| compound | symmetry | case | functional | remark | result | experimental value |
|---|---|---|---|---|---|---|
| BaPtSn2Si | I4mm | - | LDA (VWN) | - | electronic DOS in a window of about ±0.2 eV centered on the Fermi energy 0.304 states/eV per atom | - |
| CdSbSe3 | R-3 | - | LDA | - | lowest Γ-point phonon frequency excluding acoustic modes (imaginary reported as negative) 28.29 cm^-1 | - |
| ordered BaLaTe1.5S0.5 | Cm | - | PBEsol | - | calculated band gap 0.00 eV | - |
| TiV2Sb | Ama2 | in the TiNb2Sb lattice | revTPSS | - | calculated band gap 0.00 eV | - |
| Ba2La2AsP | Imma | - | HSE03 | - | electronic DOS in a window of about ±0.4 eV centered on the Fermi energy 0.787 states/eV per atom | - |
| ordered Cd0.25Mg0.75Se | Pmm2 | - | PBEsol | - | volume per atom 26.6 Å³ per atom | - |
| CaSc2TiO6 | R3 | - | GW (G0W0 from HSE06) | - | calculated minimum direct band gap 6.086 eV | - |
| ordered Si0.5Ge0.25Sn0.25 | P3m1 | - | PET-OMat-S (machine-learned potential) | - | volume per atom 24.7 Å³ per atom | - |
| ordered In0.75Ga0.25Se0.5S0.5 | R3m | +2% (0001) biaxial strain, out-of-plane dimension fixed | rVV10 | doubtful: the gap is so narrow that the bands may be crossed or inverted | calculated band gap 0.12 eV | - |
| VRh2Ni | P4/mmm | - | HSE06 | - | calculated band gap 0.00 eV | - |
| Mg2YPt2 | I4/mmm | - | PET-OMat-S (machine-learned potential) | - | volume per atom 20.2 Å³ per atom | - |
| MgGeAs2 | I-42d | at 4.5 GPa | r2SCAN | - | calculated band gap 1.44 eV | - |
| Li2TlAsI6 | R-3 | - | HSE06 | - | formation energy from the elements -0.82 eV atom⁻¹ | - |
| Ca2MgY | P4mm | - | PBEsol | - | formation energy from the elements 0.01 eV atom⁻¹ | - |
| ZnPb3S4 | C2/m | - | PBEsol | - | average Zn-site bond length (6 nearest neighbors) 2.627 Å | - |
| Zr8Se3S | Imm2 | - | PBEsol | - | K0 119 GPa | - |
| TaV3S4Se4 | P3m1 | - | LDA | - | electronic DOS in a window of about ±0.4 eV centered on the Fermi energy 0.671 states/eV per atom; spin polarisation in the vicinity of the Fermi level -9.27 %; maximum site-projected spin moment 0.651 μ_B | - |
| α-germanium telluride | - | uniaxial strain ∥ [1-100]: +1% | HSE06 | - | a-axis length 4.207 Å; unit cell dimension c 10.90 Å; ρ_calc 6.007 g/cm^3; mean nearest-neighbour distance 2.813 Å; shortest Te–neighbor distance in the first coordination shell 2.813 Å; distance from Te to its farthest first-shell neighbor 3.270 Å | unstrained GeTe (R3m): a = 4.173, c = 10.691 Å (300 K, diffraction), density = 6.19 g/cm³ (298 K) |
| ordered CuIn0.5Ga0.5S2 | I-42m | - | PET-OMat-S (machine-learned potential) | - | isotropic shear modulus μ (Hill approximation) 29.62 GPa; VRH-averaged elastic modulus E 77.91 GPa; elastic modulus C11 95.12 GPa; elastic modulus C12 60.81 GPa; elastic modulus C13 57.24 GPa; elastic modulus C33 91.37 GPa | - |
| strontium carbonate | Imm2 | - | r2SCAN | - | CBM effective mass 0.60 m0 | - |
| LaAgCdSb2 | P3m1 | +3% shear strain between [11-20] and [1-100] | SevenNet-0 (machine-learned potential) | without LO-TO splitting | ω_max(Γ) 135 cm^-1 | - |
| BiNbO4 | P2/c | - | HSE06 | - | ρ_calc 7.699 g/cm^3; mean nearest-neighbour distance 1.987 Å; a-axis length 5.243 Å; unit cell dimension b 5.644 Å; unit cell dimension c 5.365 Å; lattice parameter β (conventional cell) 96.16 deg | BiNbO4 (phase not stated): density = 7.297 g/cm³ (from XRD lattice parameters) |
| ordered IrBiSe0.75S0.25 | R3 | - | PBEsol | - | polycrystalline longitudinal sound velocity 4.315 km/s; transverse wave speed cT in a polycrystalline solid 2.418 km/s; elastic Debye temperature θD 293.1 K | - |
| TiMn2 | I4/mmm | - | WC | - | volume per atom 12.0 Å³ per atom | TiMn2 (P63/mmc): volume = 13.27 Å³/atom (diffraction) |
| Mg4GeTe3S2 | Cm | - | HSE12s | - | calculated minimum direct band gap 1.108 eV | - |
| BaTiMnP2O | Pmmm | - | BEEF-vdW | doubtful: it includes the strain energy of another functional's geometry | formation energy from the elements -1.35 eV atom⁻¹ | - |
| In7Sb2 | P-31m | - | vdW-DF-C09 | - | formation energy from the elements 0.04 eV atom⁻¹ | - |
| RbInAsH | P3m1 | - | PBEsol | - | lowest Γ-point phonon frequency excluding acoustic modes (imaginary reported as negative) 68.47 cm^-1 | - |
| LaPt2Sn | R-3m | - | PBEsol | doubtful | Fermi-surface average of vF 6.477 10⁵ m/s | - |
| Al2WO6 | P-31m | -3.6% (0001) biaxial strain, out-of-plane dimension fixed | DD-r²SCANH | - | calculated minimum direct band gap 5.301 eV | - |
| Sc2CuAgSe4 | Cm | - | r²SCAN+rVV10 | - | hole effective mass (harmonic mean over directions) 0.400 m0 | - |
| MgCdAs4 | F222 | 1 + 1 superlattice | TASK | - | hole effective mass (harmonic mean over directions) 0.315 m0 | - |